{"compound": "InGaPSb", "space_group": "P222_1", "method": "DFT (PBEsol)", "mean atomic volume [A^3/atom]": 26.8}
{"compound": "Sb3O4Br", "space_group": "P4/mmm", "method": "MACE-MPA-0 (machine-learned potential)", "mean atomic volume [A^3/atom]": 17.0}
{"compound": "Mg2HfZr3In6", "space_group": "I4mm", "method": "r2SCAN+D3(BJ)-ATM", "mean atomic volume [A^3/atom]": 21.7}
{"compound": "YAl3O6", "space_group": "R3", "system": "+1.5% uniaxial strain parallel to [0001]", "method": "PET-OMAD-S (machine-learned potential)", "mean atomic volume [A^3/atom]": 9.7}
{"compound": "HfTi2V6Mn3", "space_group": "Immm", "system": "-2.4% biaxial strain in the (001) plane", "method": "PET-OMat-S (machine-learned potential)", "mean atomic volume [A^3/atom]": 13.4}
{"compound": "VGa", "space_group": "Cmcm", "system": "under biaxial strain of -0.75% in the (001) plane", "method": "DFT (PBEsol)", "mean atomic volume [A^3/atom]": 13.6}
{"compound": "Sc2Cu3In2", "space_group": "R-3m", "method": "MACE-MPA-0 (machine-learned potential)", "mean atomic volume [A^3/atom]": 18.5}
{"compound": "GeSiO4", "space_group": "Cmmm", "system": "under biaxial strain of +1.6% in the (010) plane", "method": "rigid-ion Morse (force field)", "mean atomic volume [A^3/atom]": 9.1}
{"compound": "2H-TaS2", "space_group": "P63/mmc", "system": "-1.5% uniaxial strain along [1-100]", "method": "HSE06+D3(BJ)", "mean atomic volume [A^3/atom]": 17.8, "measured": "unstrained TaS2 (P63/mmc): volume = 19.18 Å³/atom (diffraction)"}
{"compound": "Fe5Ni", "space_group": "P4/mmm", "system": "+1.5% uniaxial strain parallel to [001]", "method": "PET-OMat-S (machine-learned potential)", "remark": "not the ground state", "mean atomic volume [A^3/atom]": 11.6}
{"compound": "Zr6Ga2FeN3", "space_group": "C2/m", "method": "hybrid DFT (HSE06)", "mean atomic volume [A^3/atom]": 15.9}
{"compound": "InGaS2", "space_group": "P2_1/m", "method": "HISS", "mean atomic volume [A^3/atom]": 28.4}
{"compound": "WMnFeAl", "space_group": "F-43m", "system": "under biaxial strain of +1% in the (001) plane", "method": "DFT (r2SCAN)", "mean atomic volume [A^3/atom]": 12.5}
{"compound": "B2 RhAl", "space_group": "Pm-3m", "system": "+2% uniaxial strain along [110]", "method": "AM05", "mean atomic volume [A^3/atom]": 13.2}
{"compound": "Be3Zn3SeTe5", "space_group": "P3m1", "method": "PET-MAD-S 1.6 (machine-learned potential)", "mean atomic volume [A^3/atom]": 24.7}
{"compound": "chalcopyrite copper aluminum sulfide", "method": "PET-OMAD-S (machine-learned potential)", "mean atomic volume [A^3/atom]": 18.0, "measured": "volume = 18.38 Å³/atom (diffraction)"}
{"compound": "Nb7MoC4", "space_group": "P3m1", "method": "DFT (PBEsol)", "mean atomic volume [A^3/atom]": 13.6}
{"compound": "InGa2Al3Sb6", "space_group": "P3m1", "system": "+1% biaxial strain in the (11-20) plane", "method": "DFT (PBEsol)", "mean atomic volume [A^3/atom]": 30.2}
{"compound": "Li2RbPS4", "space_group": "I-42m", "method": "vdW-DF-C09", "mean atomic volume [A^3/atom]": 21.9}
{"compound": "Be2Hg4Te5Se", "space_group": "Cm", "method": "MACE-MPA-0+D3(BJ) (machine-learned potential)", "mean atomic volume [A^3/atom]": 29.0}
{"compound": "LuSc2AlO6", "space_group": "R3", "method": "DFT (r2SCAN)", "mean atomic volume [A^3/atom]": 11.3}
{"compound": "CsNaLiAs", "space_group": "R3m", "method": "DFT (LDA)", "mean atomic volume [A^3/atom]": 30.1}
{"compound": "AgIn3P2Se2", "space_group": "P-4m2", "method": "vdW-DF3-opt1", "mean atomic volume [A^3/atom]": 26.7}
{"compound": "Cd2Cu", "space_group": "I4/mmm", "method": "DFT (PBEsol)", "mean atomic volume [A^3/atom]": 17.0}